tetragonal HfMo₈ (I4/mmm); SG4; mean density of states in a window of roughly ±0.2 eV centred on EF 0.513 states/eV per atom
hexagonal W₂MoSe₆ (P6̄m2), under 1.5 GPa; GFN1-xTB (tight binding); directionally averaged hole effective mass (harmonic mean) 0.657 m_e
LaAlO3 (Imma); GGA-PBEsol; K0 195 GPa [lab value: LaAlO3 (R-3c): bulk modulus 195.8 GPa (average of Carpenter et al.'s measured elastic constants)]
tetragonal TaZr₄W₅ (P4/mmm), lattice fixed to that of TaNb₄W₅; GGA-PBEsol; theoretical band gap 0.0 eV
CsTmS2 (R-3m), +1% biaxial strain in the (0001) plane; r2SCAN meta-GGA; largest local spin magnetic moment μ_spin 1.834 μB
T′-type La₃Ni₂O₆; BEEF-vdW; mean density of states in a window of roughly ±0.4 eV centred on EF 0.477 states/eV per atom
tetragonal RuCo₈ (I4/mmm); vdW-DF2 (remark: doubtful: it includes the strain energy of another functional's geometry); ΔEf 0.1 eV per atom
cubic TaAl (Pm3̄m); MS2; mean density of states in a window of roughly ±0.2 eV centred on EF 0.916 states/eV per atom
tetragonal Fe₆InSb (P4/mmm), +3.6% isotropic strain within the (001) plane; DFT-LDA; mean density of states in a window of roughly ±0.2 eV centred on EF 0.966 states/eV per atom; spin polarisation in the vicinity of the Fermi level -69.96 %; largest local spin magnetic moment μ_spin 2.451 μB; MCA energy (positive for easy-axis anisotropy) -0.119 meV per atom; magnetocrystalline anisotropy energy density (positive for an easy axis) -1.502 MJ/m³; orbital magnetic moment μL of the most magnetic species 0.057 μB
rhombohedral Ga₂B₃NSb₄ (R3m); r2SCAN meta-GGA; cell volume per atom 20 Å3/atom
triclinic CsSiS₃ (P1̄); PET-OMat-S (machine-learned potential); G_Hill 10.93 GPa; Young's modulus (Voigt–Reuss–Hill average) 27.92 GPa; VRH Poisson's ratio 0.277; longitudinal wave speed cL in a polycrystal 3.488 km s⁻¹; polycrystalline shear wave velocity 1.938 km s⁻¹; elastic Debye temperature θD 208.3 K
rhombohedral Cd₂CrAl₃O₈ (R3̄m), under +2.25% shear between [112̄0] and [0001]; GGA-PBEsol; largest local spin magnetic moment μ_spin 2.415 μB; E_strain 0.955 meV per atom; σ_shear 1.269 GPa
monoclinic Gd₂Zn₂Cu (C2/m); vdW-DF-cx+U; mean density of states in a window of roughly ±0.2 eV centred on EF 0.809 states/eV per atom; spin polarisation in the vicinity of the Fermi level 11.06 %; largest local spin magnetic moment μ_spin 7.010 μB
TiVO3 (R3c); r2SCAN+rVV10; largest local spin magnetic moment μ_spin 2.124 μB
hexagonal NaPuCO₅ (P6₃/mmc), +3.6% isotropic strain within the (112̄0) plane; HSE06 hybrid DFT; theoretical band gap 4.4 eV
trigonal HfTiAsSb (P3m1), ordered P3m1 structure with 25% unlike-atom pairs; r2SCAN meta-GGA; ΔEf -0.8 eV per atom
Sc2H2ClBr3 (P3m1); DFT-LDA; directionally averaged hole effective mass (harmonic mean) 1.552 m_e
cubic ZrO₂ (Fm3̄m); GGA-PBEsol; theoretical smallest valence-to-conduction band gap at the same k-point 3.752 eV [lab value: ZrO2 (monoclinic, P21/c): smallest direct gap 5.3 eV (electron energy loss spectroscopy)]
orthorhombic Mg₃ZnSe₂Te₂ (Pmm2); r2SCAN+SOC; ΔEf -1.1 eV per atom
Mg3Pb3Se2Te4 (P3m1); MACE-MPA-0 (machine-learned potential); ΔEf -0.7 eV per atom
trigonal NaLiTa₂S₄ (P3̄m1); TM; conduction-band effective mass 0.51 m_e
tetragonal Ba₅Hf₄O₁₃ (I4/mmm), under uniaxial strain of -1% in the [001] direction; r2SCAN meta-GGA; E_strain 1.282 meV per atom; uniaxial stress σ (positive in tension) -2.514 GPa
monoclinic Ta₄Se₃S₅ (Cm), ordered Cm structure with 50% unlike-atom pairs; PET-MAD-S 1.6 (machine-learned potential) (remark: doubtful: it includes the strain energy of another functional's geometry); E_rel (reference: Cm ordering, 58% unlike pairs) 0.195 meV per atom
tetragonal P (P4₂/mnm); sX-LDA; theoretical band gap 0.0 eV [lab value: P (black phosphorus (orthorhombic), Cmce): band gap 0.33 eV (4.4 K, scanning tunneling spectroscopy)]
orthorhombic Rb₂PdF₃I (Amm2); r2SCAN meta-GGA (remark: doubtful); directionally averaged hole effective mass (harmonic mean) 0.963 m_e
tetragonal Y₂NiAl₄Si₂ (I4/mmm); MACE-MPA-0 (machine-learned potential); frequency of the lowest Γ-point optical mode (negative values denote imaginary frequencies) 96.73 cm⁻¹
monoclinic InAl₃P₂SbAs (Cm), +2% isotropic strain within the (100) plane; optB86b-vdW; theoretical band gap 0.7 eV
monoclinic Sr₂Ni₂SnSi₃ (Cm), under uniaxial strain of -1.5% in the [100] direction; vdW-DF-C09; mean density of states in a window of roughly ±0.4 eV centred on EF 0.449 states/eV per atom
triclinic InCrBF₆ (P1), ferromagnetic alignment; GGA-PBEsol; cell volume per atom 16 Å3/atom
hexagonal ScCuPb (P6̄2m), +0.8% isotropic strain within the (101̄0) plane; r2SCAN meta-GGA; mean density of states in a window of roughly ±0.2 eV centred on EF 0.184 states/eV per atom; E_strain 1.035 meV per atom; mean in-plane normal stress in the tension-positive convention 1.166 GPa
tetragonal Fe₂Rh₅Cu (I4/mmm); GGA-PBEsol; mean density of states in a window of roughly ±0.4 eV centred on EF 1.221 states/eV per atom; largest local spin magnetic moment μ_spin 2.758 μB
CaNbVO6 (P1); GGA-PBEsol (remark: doubtful: it relaxed to a cell whose proportions differ from the given one's by over 8%); median of the optical transition energies 6.452 eV